VAs2O4 (space group P42/mbc) / r²SCAN+U / volume: 14.4 Å³/atom
YNiCoO4 (space group Pnma) / r²SCAN+U / volume: 12.3 Å³/atom
VSbO4Se (space group P4/nmm) / r²SCAN+U+rVV10 / volume: 15.3 Å³/atom
NiPd4Se (space group Cmmm) / PBEsol / volume: 15.1 Å³/atom
VO(PO4) (vanadium oxyphosphate) (space group Cmcm) / r²SCANh / volume: 12.7 Å³/atom [expt.: VO(PO4) (Pnma): volume 11.87 Å³/atom (diffraction)]
BeSiN2 (beryllium silicon nitride) (space group Pmc21) / r2SCAN / volume: 8.3 Å³/atom [expt.: BeSiN2 (Pna21): volume 8.36 Å³/atom (diffraction)]
V7CrGa4N4 (space group P63mc) / r2SCAN / volume: 11.6 Å³/atom
CuRh2O6 (space group Pnnm) / r²SCAN+U+rVV10 / volume: 10.1 Å³/atom
Y2FeS4 (space group Fd-3m) / r²SCAN+rVV10 / volume: 23.4 Å³/atom
Pt2TiGe (space group Fm-3m) / r2SCAN / volume: 15.6 Å³/atom
CaIn (space group Pm-3m) / r2SCAN / volume: 28.3 Å³/atom
K2Ba2GaGe2 (space group R-3m) / r2SCAN / volume: 37.6 Å³/atom
Ga2HfTaN5 (space group Pm) / r2SCAN / volume: 11.6 Å³/atom
AuRuO2 (space group Pmn21) / r2SCAN / volume: 12.5 Å³/atom
Ca2SiO4 (space group Pna21) / r2SCAN / volume: 12.9 Å³/atom [expt.: Ca2SiO4 (P21/c): volume 12.32 Å³/atom (diffraction)]
Li9Ca2AlNF13 (space group I4/mmm) / r2SCAN / volume: 9.3 Å³/atom